Calculated properties

Task: estimate the DFT-HSE06 result for a sheet of PbIn2Te4.
Answer: calculated lowest direct band-gap energy E_dir 1.044 eV

Task: estimate the DFT-PBEsol result for Al3InO6 (Cm).
Answer: calculated lowest direct band-gap energy E_dir 2.464 eV

Q: What does DFT-PBE give for Mn2SnTiO6 (R3)?
A: The calculated lowest direct band-gap energy E_dir is 0.880 eV.

Q: What does HSE06@PBE give for MoSnTeO8 (P3m1)?
A: The calculated lowest direct band-gap energy E_dir is 3.211 eV.

Task: estimate the HSEsol result for Ti2ZrHfS8 (P3m1) (+1.5% isotropic strain within the (0001) plane) (remark: doubtful: the step to a band edge, which was taken from another method's bands, may not hold here).
Answer: calculated lowest direct band-gap energy E_dir 0.915 eV

Task: estimate the GW (G0W0@PBE) result for 2H-GaAgO2 (-3.6% equibiaxial strain in (0001), other strain components zero).
Answer: calculated lowest direct band-gap energy E_dir 2.950 eV
In experiments on unstrained GaAgO2 (β, Pna21), the band gap is 2.1 eV.

Q: What does DFT-PBEsol give for In2Ga3Al3N8 (Pm) (-0.5% biaxial strain in the (100) plane)?
A: The calculated lowest direct band-gap energy E_dir is 1.440 eV.

Task: estimate the mBJ result for Bi2Na2S3Se (Imm2) (+1.6% [001] uniaxial strain) (remark: doubtful: the k-points may have missed a band edge, or a crossing of bands).
Answer: calculated lowest direct band-gap energy E_dir 1.237 eV

Task: estimate the DFT-HSE06 result for CuPt-ordered Ga2PAs (R3m).
Answer: calculated lowest direct band-gap energy E_dir 1.885 eV
When GaP0.5As0.5 (alloy, F-43m) is measured, the smallest direct gap is 2.04 eV (polycrystal, 1e+17 carriers per cm³, 300 K, electroreflectance).

Task: estimate the DFT-PBEsol result for SiO2 (P6222) (-0.75% uniaxial strain along [1-100]).
Answer: calculated lowest direct band-gap energy E_dir 5.705 eV
Experiment gives unstrained SiO2 (P42/mnm) an optical gap of 8.75 eV (single crystal, 290 K, optical absorption threshold).

Q: What does GW (G0W0@PBE) give for HfSrO3 (P4mm) (at a pressure of 10 GPa)?
A: The calculated lowest direct band-gap energy E_dir is 5.933 eV.
When HfSrO3 (Pnma) is measured, the band gap is 6.1 eV (film, spectroscopic ellipsometry).

Q: What does DFT-r2SCAN give for rhombohedral BaTiO3 (R3m)?
A: The calculated lowest direct band-gap energy E_dir is 3.541 eV.
When BaTiO3 (tetragonal, P4mm) is measured, the smallest direct gap is 3.05 eV (single crystal, 298 K, from k^2 extrapolation, optical absorption edge).

Task: estimate the HSE06@PBE result for Na4Br3Cl (Pm-3m).
Answer: calculated lowest direct band-gap energy E_dir 5.562 eV

Task: estimate the AM05 result for CsRbCl8 (Pc) (+1.5% biaxial strain in the (100) plane, other dimensions held).
Answer: calculated lowest direct band-gap energy E_dir 2.503 eV

Q: What does DFT-HSE06 give for GaIn5N6 (P3m1) (-1% [0001] uniaxial strain)?
A: The calculated lowest direct band-gap energy E_dir is 0.783 eV.

Q: What does PBE0@PBE give for MgO (P42/mnm) (+2% uniaxial strain along [001])?
A: The calculated lowest direct band-gap energy E_dir is 5.762 eV.
Experiment gives unstrained MgO (rocksalt, Fm-3m) a band gap of 7.77 eV (300 K).